First-principles data

Q: What does PBE give for ordered Ge0.5Si0.5O2 (C2)?
A: The average volume per atom is 16 Å³ per atom.

Task: estimate the r2SCAN result for Mn2NiAgAl4 (Pmmm).
Answer: N(E) within ~0.2 eV of EF 0.445 states/eV per atom, spin polarisation near the Fermi level 4.41 % and largest local magnetic moment (spin contribution) 3.073 μB

Task: estimate the r2SCAN result for a two-dimensional crystal of MoSTe (+2% uniaxial strain along a shortest lattice vector, other dimensions held).
Answer: computed band gap Eg 0.9 eV

Q: What does PET-MAD-S 1.6 (machine-learned potential) give for alpha′-InAg3 (Pm-3m)?
A: The bulk modulus B0 is 73 GPa.

Q: What does PBE give for the copper chromium sulfide CuCr2S4 (P2/m)?
A: The N(E) within ~0.2 eV of EF is 0.537 states/eV per atom, the spin polarisation near the Fermi level is 83.62 %, the largest local magnetic moment (spin contribution) is 2.681 μB and the total-energy difference E − E_Fd-3m is 107.8 meV atom⁻¹.

Q: What does PBEsol give for the vanadium oxide V2O5 (Pbam)?
A: The average volume per atom is 14 Å³ per atom.
In the lab, V2O5 (Pmmn) shows a volume of 12.65 Å³/atom (diffraction).

Q: What does HSE06 give for ordered Na0.5Li0.5Te (P6_3/mmc) (at 1.5 GPa)?
A: The computed band gap Eg is 0.5 eV.

Q: What does PW91 give for θ-Ni2Si (P6_3/mmc)?
A: The computed band gap Eg is 0.0 eV.
Measurements on Ni2Si (Pnma) find a band gap of 0 eV (metallic, no gap).

Q: What does PBEsol give for a two-dimensional crystal of ordered Zr0.5Ti0.5Te2 (remark: without LO-TO splitting)?
A: The maximum zone-center phonon frequency (no LO-TO splitting) is 248 cm⁻¹.

Task: estimate the r2SCAN result for ordered GaP0.25As0.5Sb0.25 (P3m1).
Answer: lowest optical phonon frequency at Γ (imaginary shown as negative) 43.49 cm⁻¹

Q: What does revPBE give for ordered YTa0.5Nb0.5O4 (P-4m2)?
A: The computed band gap Eg is 2.0 eV.

Task: estimate the PET-OMat-S (machine-learned potential) result for Na2PdAs2 (Cmcm) (remark: without LO-TO splitting).
Answer: maximum zone-center phonon frequency (no LO-TO splitting) 276 cm⁻¹

Task: estimate the PBE+D3(BJ) result for the tin molybdenum sulfide SnMoS4 (P2_1/m) (-0.5% biaxial strain in the (001) plane).
Answer: maximum first-shell bond length around molybdenum 2.912 Å and out-of-plane strain normal to (001) 0.400 %

Task: estimate the PBEsol result for β-Y2Si2O7 (C2/m) (+2% uniaxial strain along [001]).
Answer: hole conductivity effective mass (directional harmonic mean) 2.777 m_0, E_strained − E_unstrained 1.826 meV atom⁻¹ and σ_uniaxial (tensile > 0) 2.430 GPa

Task: estimate the r2SCAN result for ordered Cd0.25Hg0.75Te (Cm) (remark: doubtful: it includes the strain energy of another functional's geometry).
Answer: formation enthalpy -0.3 eV per atom

Q: What does MACE-MPA-0 (machine-learned potential) give for InBAl4N6 (Cm)?
A: The average volume per atom is 11 Å³ per atom.

Q: What does PBEsol give for the potassium silver bromide KAgBr2 (P-3m1) (+0.75% biaxial strain in the (0001) plane)?
A: The computed band gap Eg is 2.1 eV.

Q: What does GFN1-xTB (tight binding) give for InAl3P4 (P3m1) (+1% biaxial strain in the (11-20) plane)?
A: The E_strained − E_unstrained is 1.833 meV atom⁻¹ and the avg. in-plane stress (+ = tension) is 1.300 GPa.

Task: estimate the LDA (VWN) result for a two-dimensional crystal of hafnium molybdenum sulfide HfMoS4 (+1.5% biaxial strain in its plane).
Answer: N(E) within ~0.2 eV of EF 0.540 states/eV per atom

Q: What does PBEsol give for the titanium nickel gallium boride Ti3Ni3Ga2B (Amm2) (-1% biaxial strain in the (001) plane)?
A: The cell parameter a is 2.954 Å, the b is 11.38 Å, the c lattice constant is 6.678 Å, the theoretical density is 6.955 g cm⁻³, the mean nearest-neighbour distance is 2.307 Å and the shortest Ga–X distance (X in the first shell) is 2.416 Å.

Q: What does r2SCAN give for rock salt SrTe (-0.8% biaxial strain in the (001) plane) (remark: doubtful)?
A: The CBM effective mass is 0.35 m_0.

Q: What does PBEsol give for ordered Cd0.625Zn0.375S0.125Se0.875 (R3m)?
A: The formation enthalpy is -0.6 eV per atom.

Task: estimate the PBEsol result for the iron nickel boride Fe2NiB (I-4) (+1% biaxial strain in the (001) plane).
Answer: cell parameter a 8.486 Å, c lattice constant 4.117 Å, theoretical density 8.118 g cm⁻³, mean nearest-neighbour distance 2.103 Å, shortest Ni–X distance (X in the first shell) 2.077 Å and maximum first-shell bond length around nickel 2.665 Å

Task: estimate the r2SCAN result for ordered Hf0.25Zr0.5Ti0.25O2 (Cm) (-3.6% uniaxial strain along [100]).
Answer: computed direct gap Eg,dir 3.477 eV

Q: What does PBEsol give for LaYO3 (P3m1) (at 5 GPa)?
A: The cell parameter a is 3.753 Å, the c lattice constant is 5.781 Å, the theoretical density is 6.494 g cm⁻³, the mean nearest-neighbour distance is 2.288 Å, the shortest La–X distance (X in the first shell) is 2.303 Å and the maximum first-shell bond length around lanthanum is 2.557 Å.

Q: What does PBE give for Al2Ru (Fm-3m)?
A: The lowest optical phonon frequency at Γ (imaginary shown as negative) is 251.9 cm⁻¹.

Task: estimate the PET-OMAD-S (machine-learned potential) result for the scandium yttrium nitride ScYN2 (I4_1/amd) (remark: without LO-TO splitting).
Answer: maximum zone-center phonon frequency (no LO-TO splitting) 491 cm⁻¹

Task: estimate the LDA result for L12 FeNi3 (Pm-3m) (-0.5% uniaxial strain along [001]).
Answer: average volume per atom 10 Å³ per atom
Measurements on unstrained FeNi3 (Pm-3m) find a volume of 11.14 Å³/atom (diffraction).

Q: What does PBEsol give for Li2GeWO6 (P4/m)?
A: The bulk modulus B0 is 171 GPa.

Q: What does LDA give for the indium aluminum magnesium oxide InAlMgO4 (R3m) (+1.5% shear strain between [11-20] and [0001]) (remark: doubtful)?
A: The hole conductivity effective mass (directional harmonic mean) is 2.314 m_0.

Q: What does PET-OMat-S (machine-learned potential) give for In2GaNAs2 (Cm)?
A: The average volume per atom is 22 Å³ per atom.

Task: estimate the SevenNet-l3i5 (machine-learned potential) result for the scandium gallium oxide ScGaO3 (R32).
Answer: GH 74.47 GPa, Young's modulus (Voigt–Reuss–Hill average) 196.5 GPa, C11 310.1 GPa, C12 148.3 GPa, C13 116.6 GPa and C33 262.0 GPa